At the revPBE level, Ta3Mo2C5 (space group Immm) shows a density of states within about 0.4 eV of the Fermi level of 0.463 states/eV per atom. According to DFT-LDA, Hf2ZrTi2N5 (space group I4/mmm) has a density of states within about 0.4 eV of the Fermi level of 0.350 states/eV per atom. At the r2SCAN+D3(BJ) level, As substituting for Se (site 3 of 3) in Ta2SSe3 (space group P3m1) (1 in 12) (remark: doubtful) shows a density of states within about 0.4 eV of the Fermi level of 0.597 states/eV per atom. At the BLYP level, Cu substituting for Co (site 1 of 2) in IrCo2NiSi4 (space group Pm) (1 in 8) shows a density of states within about 0.4 eV of the Fermi level of 0.322 states/eV per atom. At the GGA-PBEsol level, body-centered cubic W shows a density of states within about 0.4 eV of the Fermi level of 0.473 states/eV per atom. According to GGA-PBEsol, bromine at the selenium position (BrSe) (4-fold site) in Ba2Fe4S3Se3 (space group Amm2) (1 out of 6) has a density of states within about 0.4 eV of the Fermi level of 0.726 states/eV per atom, a spin polarisation near the Fermi level of -12.72 %, a net spin moment of the cell of 21.53 μB and a largest spin moment on one atom of 2.671 μB. According to DFT-LDA, tetragonal perovskite SrRuO3 (space group I4/mcm) has a density of states within about 0.4 eV of the Fermi level of 0.669 states/eV per atom, a spin polarisation near the Fermi level of -10.56 % and a largest spin moment on one atom of 0.871 μB. Experimentally, SrRuO3 (Pnma) has an ordered moment of 1.4 μB (for Ru, at a low temperature, by neutron diffraction, on a powder). According to GGA-PBEsol, Ti5Ga3 (space group P63/mcm) has a density of states within about 0.4 eV of the Fermi level of 0.956 states/eV per atom. According to GGA-PBE, Hf5ZrC2N4 (space group Cmmm) (remark: doubtful) has a density of states within about 0.4 eV of the Fermi level of 0.229 states/eV per atom. According to GGA-PBEsol, a neutral vacant gold site (VAu) (3-fold site) in Au2PbP2 (space group Cmcm) (30-atom supercell) has a density of states within about 0.4 eV of the Fermi level of 0.315 states/eV per atom. At the GGA-PBE level, TaNb2V3N6 (space group P-6) shows a density of states within about 0.4 eV of the Fermi level of 0.247 states/eV per atom. According to PBE+D3(BJ), NbW3Se2S2Te4 (space group Pm) (remark: doubtful) has a density of states within about 0.4 eV of the Fermi level of 0.312 states/eV per atom. At the r²SCAN level, L10 AgAu shows a density of states within about 0.4 eV of the Fermi level of 0.265 states/eV per atom. According to PBE+D3, Au2InGa2 (space group P63/mmc) has a density of states within about 0.4 eV of the Fermi level of 0.331 states/eV per atom. According to vdW-DF2, NbW2MoSe8 (space group P-6m2) has a density of states within about 0.4 eV of the Fermi level of 0.234 states/eV per atom. At the WC level, a neutral vacant silicon site (VSi) (7-fold site) in TiNiSi4 (space group R-3m) (24-atom supercell) shows a density of states within about 0.4 eV of the Fermi level of 0.434 states/eV per atom.